At the HSE06+BSE level, scheelite HfGeO4 (+2.25% shear strain between [110] and [001]) shows a binding energy of the lowest zero-momentum exciton of 0.447 eV, a lowest bright exciton energy of 5.930 eV and a refractive index at 589 nm including excitonic effects of 2.106.
At the HSE06+BSE level, thortveitite (Sc2Si2O7) shows a binding energy of the lowest zero-momentum exciton of 1.147 eV, a lowest bright exciton energy of 5.819 eV and a refractive index at 589 nm including excitonic effects of 1.877. Experiment gives it a refractive index of 1.809 (thortveitite, single crystal, at 589 nm, greatest principal value).
According to G0W0+BSE, BClBrI in P21/m, No. 11 (+1% biaxial strain in the (010) plane, other dimensions held) has a binding energy of the lowest zero-momentum exciton of 2.654 eV, a lowest bright exciton energy of 5.129 eV and a refractive index at 589 nm including excitonic effects of 1.692.
At the HSE06+BSE level, C6H6IP in P21/m (at 1 GPa) shows a binding energy of the lowest zero-momentum exciton of 1.151 eV and a lowest bright exciton energy of 2.719 eV.
According to G0W0+BSE, SO2 in Aea2 (at 2 GPa) has a binding energy of the lowest zero-momentum exciton of 3.279 eV, a lowest bright exciton energy of 3.623 eV and a refractive index at 589 nm including excitonic effects of 1.636. In experiments on SO2 (Aea2), the refractive index is 1.48 (film, at 670 nm, 85 K, two-angle laser interferometry).
According to HSE06+BSE, Hf2CN4 in P-3m1 (+3% biaxial strain in the (0001) plane, other dimensions held) has a binding energy of the lowest zero-momentum exciton of 0.352 eV and a refractive index at 589 nm including excitonic effects of 2.540.
According to HSE06+BSE, Ca3Sc3Si2TaO14 in P321, No. 150 has a binding energy of the lowest zero-momentum exciton of 1.182 eV, a lowest bright exciton energy of 5.103 eV and a refractive index at 589 nm including excitonic effects of 1.932.
At the HSE06+BSE level, SrAgAsS4 in I-4, No. 82 (on the lattice of BaAgAsS4) shows a binding energy of the lowest zero-momentum exciton of 0.778 eV and a lowest bright exciton energy of 2.281 eV.